DFT results

crystal & space group & case & theory & remark & volume [Å³ per atom] & measured \\
\hline
Mg4HgPbSe4Te2 & Cm & -3% biaxial strain in the (010) plane & DFT-HSE06 & - & 30.0 & - \\
AuVTi$_2$ & Ama2, orthorhombic & - & PET-OMat-S (machine-learned potential) & - & 15.9 & - \\
cubic CaSiO3 perovskite & Pm-3m & -0.75% biaxial strain in the (001) plane & DFT-HSE06 & - & 9.0 & unstrained CaSiO3 (P-1): volume 13.23 Å³/atom (diffraction) \\
In$_5$CuPd$_4$ & P3m1, trigonal & - & DFT-PBEsol & - & 18.1 & - \\
ScCaRaPO$_6$ & F$\bar{4}$3m, cubic & - & PET-MAD-S 1.6 (machine-learned potential) & - & 11.7 & - \\
ordered Cs$_{0.5}$Rb$_{0.5}$CdSb$_{0.5}$As$_{0.5}$ & P1, triclinic & - & DFT-PBEsol & - & 32.1 & - \\
Ni$_2$Pt$_3$Ir$_5$ & Cm, monoclinic & Cm ordered phase, 55% dissimilar pairs & DFT-r2SCAN & - & 13.9 & - \\
In3Se4 & R-3m & at 4 GPa & rVV10 & - & 24.5 & - \\
Hf3CoNi2Si3 & P3m1 & - & SevenNet-0 (machine-learned potential) & - & 16.3 & - \\
MoDyO$_4$ & I4$_1$/amd, tetragonal & - & MACE-MPA-0 (machine-learned potential) & - & 14.9 & - \\
InNi$_6$Mn & P4/mmm, tetragonal & - & SevenNet-l3i5 (machine-learned potential) & - & 11.9 & - \\
Cu$_2$LaCaSi$_4$ & Amm2, orthorhombic & - & DFT-HSE06 & - & 18.2 & - \\
Hg$_3$S$_2$Se & P6$_3$mc, hexagonal & - & DFT (LDA) & - & 26.0 & - \\
Fe$_2$SrSe$_6$ & P$\bar{3}$1m, trigonal & - & DFT-r2SCAN & doubtful & 24.4 & - \\
ordered Cd$_{0.5}$Zn$_{0.5}$PbO$_2$ & Imm2, orthorhombic & under an applied pressure of 5 GPa & DFT-r2SCAN & - & 15.9 & - \\
Tl2FeSe2 & Ibam & - & DFT-r2SCAN & not the ground state & 28.3 & - \\
TaYMgSrO$_6$ & F$\bar{4}$3m, cubic & - & SevenNet-0 (machine-learned potential) & - & 12.6 & - \\
TiP-type HfAs & P63/mmc & - & PET-OMat-S (machine-learned potential) & - & 20.0 & - \\
Sb4TeSe3Cl4 & P3m1 & -2.4% biaxial strain in the (0001) plane & r²SCAN+D3(BJ) & - & 28.7 & - \\
ordered Y$_3$RhAl$_{2.5}$Ga$_{0.5}$Ge$_2$ & Amm2, orthorhombic & - & DFT-PBEsol & - & 19.2 & - \\
1T-TiTe2 & P-3m1 & - & r²SCAN+D3(BJ) & - & 27.0 & volume 26.76 Å³/atom (diffraction) \\
VFe$_2$Ni$_3$O$_8$ & R$\bar{3}$m, rhombohedral & - & PBE+U & - & 10.6 & - \\
VTi5C6 & C2/m & +1.5% biaxial strain in the (100) plane & GFN1-xTB (tight binding) & - & 9.6 & - \\
Pt$_6$Pd & R$\bar{3}$m, rhombohedral & - & EAM (force field) & - & 15.6 & - \\
SnTlFe$_6$ & P4/mmm, tetragonal & ferromagnetic configuration & DFT-PBEsol & - & 13.3 & - \\
C$_4$H$_4$N$_6$S$_2$ & C2/c, monoclinic & under an applied pressure of 2 GPa & rVV10 & - & 10.4 & C4H4N6S2 (C2/c) at ambient pressure: volume 11.82 Å³/atom (293 K, diffraction) \\
Ga2NP & Cm & - & DFT-r2SCAN & - & 15.4 & - \\
Mn$_2$GdSi$_2$ & I4/mmm, tetragonal & - & SevenNet-l3i5 (machine-learned potential) & - & 15.9 & - \\
Li2Ga2Se3S & Fmm2 & - & DFT-PBEsol & - & 19.8 & - \\
TaV$_5$SiC$_3$ & P3m1, trigonal & - & DFT (LDA) & - & 11.4 & - \\
Al$_9$Cu$_4$Ni$_2$ & P$\bar{3}$m1, trigonal & - & EAM (force field) & - & 15.9 & - \\
LuCsCl$_2$Br$_2$ & R3m, rhombohedral & under an applied pressure of 1.5 GPa & DFT-PBEsol & - & 30.7 & - \\